Computed values

Calculations on tetragonal Ca<sub>3</sub>Co<sub>4</sub>Si<sub>4</sub> (calcium cobalt silicide) (space group I-42m) with GGA-PBEsol yield a density of electronic states g(E) within roughly 0.4 eV on either side of the Fermi level of 0.536 states/eV per atom. Calculations on a substitutional Cd impurity at the Mn site (Cd<sub>Mn</sub>) in tetragonal MnGaGe (manganese gallium germanide) (space group P4/nmm) (1 in every 8 substituted) with GGA-PBEsol yield a density of electronic states g(E) within roughly 0.4 eV on either side of the Fermi level of 0.585 states/eV per atom, a spin polarization near the Fermi level of -32.52 %, a total spin moment per cell of 10.63 μ_B and a max. atomic spin moment m<sub>s</sub> of 2.197 μ_B. With r²SCAN, we obtain for tetragonal Nb-Ni-Cu compound Nb<sub>6</sub>NiCu (space group I4/mmm) a density of electronic states g(E) within roughly 0.4 eV on either side of the Fermi level of 0.946 states/eV per atom. Calculations on a substitutional Cl impurity at the Se site (Cl<sub>Se</sub>) in rhombohedral La<sub>2</sub>PtSe (lanthanum platinum selenide) (space group R-3m) (1 in every 7 substituted) with GGA-PBEsol yield a density of electronic states g(E) within roughly 0.4 eV on either side of the Fermi level of 0.713 states/eV per atom. Calculations on a neutral B interstitial defect (B<sub>i</sub>) in hexagonal Y-Pd-In compound Y<sub>6</sub>PdIn<sub>2</sub> (space group P-62m) (27 atoms per supercell) with GGA-PBEsol yield a density of electronic states g(E) within roughly 0.4 eV on either side of the Fermi level of 1.187 states/eV per atom. With r2SCAN+SOC, we obtain for a neutral Sn vacancy in SrAu2ZnSn (space group I-4m2) (25-atom cell) a density of electronic states g(E) within roughly 0.4 eV on either side of the Fermi level of 0.429 states/eV per atom. With HISS, we obtain for a neutral N vacancy (site 1 of 6) in Zr2TiNb3N6 (space group P3m1) (48-atom cell) a density of electronic states g(E) within roughly 0.4 eV on either side of the Fermi level of 0.285 states/eV per atom. Calculations on V substituting for Ti (site 2 of 3) in Ti5In6 (space group C2/m) (1 in 15) with GGA-PBEsol yield a density of electronic states g(E) within roughly 0.4 eV on either side of the Fermi level of 0.879 states/eV per atom and a spin polarization near the Fermi level of 5.87 %. With HISS, we obtain for LaPt2Zn2 (space group P2/m) a density of electronic states g(E) within roughly 0.4 eV on either side of the Fermi level of 0.365 states/eV per atom. With SOGGA, we obtain for a substitutional Bi impurity at the Ru site (Bi<sub>Ru</sub>) in cubic RuO<sub>2</sub> (ruthenium(IV) oxide) (space group Pa-3) (1 in every 8 substituted) a density of electronic states g(E) within roughly 0.4 eV on either side of the Fermi level of 0.587 states/eV per atom. Calculations on trigonal Zr-Mn-Ga compound Zr<sub>3</sub>Mn<sub>8</sub>Ga (space group P3m1) with GGA-PBEsol (remark: doubtful) yield a density of electronic states g(E) within roughly 0.4 eV on either side of the Fermi level of 1.199 states/eV per atom, a spin polarization near the Fermi level of 3.02 % and a max. atomic spin moment m<sub>s</sub> of 0.827 μ_B. Calculations on tetragonal MgNi<sub>4</sub>P<sub>2</sub> (magnesium nickel phosphide) (space group P4<sub>2</sub>/mnm) with AM05 yield a density of electronic states g(E) within roughly 0.4 eV on either side of the Fermi level of 0.527 states/eV per atom. Calculations on Pb substituting for Bi in Ca2BiAs (space group P4/mmm) (1 in 8) with optB88-vdW yield a density of electronic states g(E) within roughly 0.4 eV on either side of the Fermi level of 0.458 states/eV per atom. Calculations on L21 NbCo<sub>2</sub>Al with r²SCAN yield a density of electronic states g(E) within roughly 0.4 eV on either side of the Fermi level of 0.244 states/eV per atom, a spin polarization near the Fermi level of 91.23 % and a max. atomic spin moment m<sub>s</sub> of 1.179 μ_B. Experimentally, it has an ordered moment of 0.67 μB (for Co). Calculations on monoclinic CaYAl<sub>2</sub>Si<sub>2</sub> (calcium yttrium aluminum silicide) (space group C2/m) with r2SCAN+SOC yield a density of electronic states g(E) within roughly 0.4 eV on either side of the Fermi level of 0.366 states/eV per atom. Calculations on trigonal Sn<sub>5</sub>Ge<sub>2</sub>Si<sub>5</sub> (space group P3m1) with r2SCAN-L yield a density of electronic states g(E) within roughly 0.4 eV on either side of the Fermi level of 0.087 states/eV per atom.